DFT (LDA) gives NbMo in Cmmm, #65 a computed energy band gap of 0.00 eV.

DFT (PBEsol) predicts that RuNi4Al5 in P4/mmm, #123 (uniaxially strained by +0.75% along [001]) has a computed energy band gap of 0.00 eV.

BEEF-vdW predicts that CoPt4Ni3Si4 in Pm, #6 has a computed energy band gap of 0.00 eV.

MS2 gives TiMoTaC3 in P3m1, #156 (under 12 GPa pressure) a computed energy band gap of 0.00 eV.

CAM-B3LYP gives stannite Cu2ZnGeSe4 in I-42m (+1% biaxial strain in the (100) plane) a computed energy band gap of 3.35 eV. Experiment gives unstrained Cu2ZnGeSe4 (phase not stated) a band gap of 1.63 eV (direct).

HSEsol predicts that RbNaMgCdBi2 in Pmm2, #25 (remark: doubtful: the gap is so narrow that the bands may be crossed or inverted) has a computed energy band gap of 0.14 eV.

MN15 predicts that C12H10As2Te2 in P1 has a computed energy band gap of 3.01 eV.

vdW-DF-cx predicts that WMoRuCo in Pmm2 has a computed energy band gap of 0.00 eV.

evGW@r2SCAN predicts that Li2ZnGeS4 in Fmm2, #42 has a computed energy band gap of 4.51 eV. Experiment gives Li2ZnGeS4 (β, monoclinic, Pc) a band gap of 3.49 eV.

GW (G0W0@HSE06) gives rocksalt BaS in Fm-3m, #225 (biaxially strained by +0.8% in the (111) plane) a computed energy band gap of 3.88 eV. In experiments on unstrained BaS (rock salt, Fm-3m), the band gap is 3.8 eV (indirect).

evGW0@r2SCAN gives Ca3ZnTaNbO9 in P3m1, #156 a computed energy band gap of 5.41 eV.

EV93 gives TaMnSe5 in P21/m, #11 (uniaxially strained by +1.5% along [010]) (remark: not the ground state) a computed energy band gap of 0.00 eV.

DD-RSH-CAM predicts that H8NC3Cl in P21/c, #14 (+2.4% [010] uniaxial strain, lateral dimensions fixed) has a computed energy band gap of 9.32 eV.

MGGAC predicts that Ti4NiCu3 in Pmm2 has a computed energy band gap of 0.00 eV.

hybrid DFT (HSE06) predicts that MoZn in I4/mmm (+1% biaxial strain in the (100) plane) has a computed energy band gap of 0.00 eV.

DFT (LDA) predicts that C8H6N2O2Te4 in P-1 (+1.5% biaxial strain in the (010) plane) has a computed energy band gap of 0.00 eV.

vdW-DF-cx gives C8H2I4O4 in C2/m, #12 a computed energy band gap of 2.31 eV.

rVV10 predicts that MoSe2 in C2/m (at 1.5 GPa) has a computed energy band gap of 0.00 eV. Experimentally, MoSe2 (2H, P63/mmc) at ambient pressure has a band gap of 1.1 eV (indirect).

hybrid DFT (HSE06) predicts that PdSi2 in Fm-3m, #225 has a computed energy band gap of 0.00 eV.

r2SCANh gives Zr2TiPtS8 in P2/m, #10 (uniaxially strained by +2.4% along [010]) a computed energy band gap of 1.16 eV.

GW (G0W0@PBE) gives SrC2 in P-1, #2 (initial structure: P-1, variant 1) a computed energy band gap of 3.63 eV.

DFT (PBEsol) predicts that Si6CSn4Ge in P1, #1 (-1.5% equibiaxial strain in (010), other strain components zero) has a computed energy band gap of 0.00 eV.

BLYP+D3 predicts that Lu2Si2S7 in C2/m, #12 has a computed energy band gap of 1.22 eV.

GW (G0W0@PBE) predicts that Ga2AlAs3 in I-4m2 has a computed energy band gap of 1.72 eV.

rev-vdW-DF2 gives InGa3Tl4Se8 in P3m1, #156 (cell parameters taken from InGa3Al4Se8) (remark: doubtful: the gap is so narrow that the bands may be crossed or inverted) a computed energy band gap of 0.02 eV.

M11 gives Sn2Te5 in C2/m, #12 a computed energy band gap of 4.59 eV.

hybrid DFT (HSE06) predicts that Ca2Nb2O7 in C2/m, #12 (+2% equibiaxial strain in (001), other strain components zero) has a computed energy band gap of 5.58 eV. Experimentally, unstrained Ca2Nb2O7 (phase not stated) has a band gap of 4.3 eV (powder).

AM05 predicts that MoCoPt2 in Pmm2 (spins parallel) has a computed energy band gap of 0.00 eV.

DD-r2SCANH predicts that Rn in P63/mmc, #194 has a computed energy band gap of 8.27 eV.

hybrid DFT (HSE06) predicts that tetragonal YNbO4 (under 3 GPa pressure) has a computed energy band gap of 5.57 eV. When YNbO4 (C2/c) at ambient pressure is measured, the band gap is 4.4 eV (transmittance).

hybrid DFT (HSE06) predicts that LiCd2InSe4 in I-42m, #121 (biaxially strained by -3% in the (001) plane) has a computed energy band gap of 2.03 eV.

M06-SX gives PtS2 in P-3m1, #164 (cell parameters taken from NiS2) a computed energy band gap of 0.65 eV. As measured, unstrained PtS2 (phase not stated) has a band gap of 1.03 eV (indirect).